First-principles data

When tetragonal InPS4 in I-4 is calculated with G0W0 with the Bethe-Salpeter equation (from r2SCAN), the energy of the lowest direct exciton by G0W0 and the Bethe-Salpeter equation is 3.79 eV and the theoretical binding energy of the exciton that the optical gap counts is 0.29 eV.

We ran HSE06 on orthorhombic LaRhSe3 in Pnma and found that its theoretical least direct gap is 0.72 eV and its theoretical band gap with spin-orbit coupling is 0.65 eV.

We ran r2SCAN+rVV10 on triclinic InClF2 in P-1 and found that its energy of formation is -2.33 eV/atom.

We ran a learned potential, on a structure that the potential relaxed and DFT didn't on trigonal NaZr3Nb9C3N6S6 in P31m and found that its volume by a learned potential, on a structure that it relaxed and DFT didn't is 14.24 Å³ per atom, its formation energy by a learned potential, on a structure that it relaxed and DFT didn't is -1.282 eV per atom and its energy above rivals by a learned potential, on a structure that it relaxed and DFT didn't is 59 meV per atom.

We ran r²SCAN on Cd2Sn5Te8 in R-3m and found that its energy of formation is -0.28 eV/atom.

We ran r2SCAN+rVV10 on trigonal Zr3Tl2B4 in P-3m1 and found that its density is 9.07 g/cm³, its energy above competing phases is 81 meV/atom, its cohesive energy is 6.01 eV/atom and its states at Fermi level is 0.43 per eV per atom.

When orthorhombic Ba3Cu4Si2 in Cmmm is calculated with r²SCAN, the volume is 25.1 Å³/atom.

We ran r2SCAN+rVV10 on the neutral barium vacancy (V_Ba) in hexagonal Ba3Sr3Bi2N2 in P6_3/mmc and found that its change of the net moment by a vacancy is 0.00 μB.

We ran r²SCAN on hexagonal ScZr2TaSnC3 in P6_3mc and found that its bulk modulus is 170 GPa.

We ran GGA-PBEsol on triclinic CrSn6Ge6Te13 (001) in P1 and found that its surface energy is 0.34 J/m2.

When Na2SnGeP2 in Pm is calculated with r2SCAN+rVV10, the energy of formation is -0.36 eV/atom.

When Hf2ZrO5S in P21/c is calculated with HSE06, the theoretical band gap is 2.94 eV.

We ran r²SCAN on rhombohedral La3S2F2 (0001) in R-3m and found that its surface energy is 0.52 J/m2.

When Rh2GaAl in P4/mmm (slab: large) is calculated with RPBE, the adsorption energy of H by RPBE is -0.33 eV, the adsorption energy of S by RPBE is -1.24 eV and the adsorption energy of H less that of S by RPBE is 0.90 eV.

When zircon-type LuVO4 in I41/amd is calculated with r²SCAN, the density is 6.29 g/cm³, the energy above competing phases is -195 meV/atom and the cohesive energy is 6.64 eV/atom. As measured, LuVO4 (I41/amd) has a density of 6.266 g/cm³ (zircon-type, single crystal, 296 K, X-ray density, single-crystal X-ray diffraction).

When monoclinic BaPtO3 (barium platinate) in C2/m is calculated with HSE06, the theoretical band gap is 3.54 eV.

We ran r²SCAN on Lu5TaN6 in C2/m and found that its surface energy of the lowest termination of the easiest face is 1.37 J/m² and its work function of the lowest termination of the easiest face is 1.80 eV.

When hexagonal PbAl12O19 (lead hexaaluminate) in P6_3/mmc is calculated with r²SCAN, the energy of formation is -3.17 eV/atom.

We ran r2SCAN+rVV10 on the (100) surface of PbCdBr4 in P2/c and found that its surface energy is 0.26 J/m2.

When triclinic PtSc6Cl10 in P-1 is calculated with r2SCAN+rVV10, the net moment is 0.00 μB/atom.

When cubic NbFeOsAl in F-43m is calculated with r²SCAN, the bulk modulus is 249 GPa.

We ran r2SCAN+rVV10 on rhombohedral KB4N4 in R-3m and found that its volume is 17.9 Å³/atom.

We ran r2SCAN+U+rVV10 on orthorhombic Li2CuO2 (dilithium cuprate) in Immm and found that its density is 3.78 g/cm³ and its energy above competing phases is -44 meV/atom. Experimentally, it has a density of 3.68 g/cm³ (single crystal, X-ray diffraction).

When oxygen-site nitrogen (N_O) in cubic BeAl2O4 (beryllium aluminum oxide) in Fd-3m is calculated with the study of a defect (r2SCAN, against HSE06's band edges), the defect's formation energy in mid-gap, under the growth that favours it is 1.40 eV.

We ran r²SCAN on orthorhombic YGa in Cmcm and found that its volume is 23.9 Å³/atom. Experimentally, it has a volume of 23.79 Å³/atom (diffraction).

When tetragonal ZrZnAl6 in P4/mmm is calculated with r²SCAN, the density is 3.99 g/cm³, the cohesive energy is 3.77 eV/atom and the states at Fermi level is 0.389 per eV per atom.

When triclinic SrMo2O7 in P-1 is calculated with r²SCAN, the shear modulus is 30 GPa and the Young's modulus is 74 GPa.

When Cs2Ru8Ir4Al7Ge3Si2 in I4/mmm is calculated with r2SCAN+rVV10, the density is 8.31 g/cm³, the cohesive energy is 5.75 eV/atom and the states at Fermi level is 0.52 per eV per atom.

When orthorhombic La4Nb6O19 in I222 is calculated with HSE06, the theoretical band gap is 1.13 eV.

We ran r²SCAN on cubic Re3Al2B (110) in P4_132 and found that its work function is 4.52 eV.

We ran r2SCAN+rVV10 on orthorhombic Cs12Ag6BiTa5Te24 in F222 and found that its energy of formation is -0.75 eV/atom.

We ran r²SCAN on the hydrogen interstitial (H_i) in cubic nickel diphosphide in Pa-3 (remark: in a cell of 12 atoms, may include the filling of a band) and found that its binding energy of one added H atom is -1.05 eV.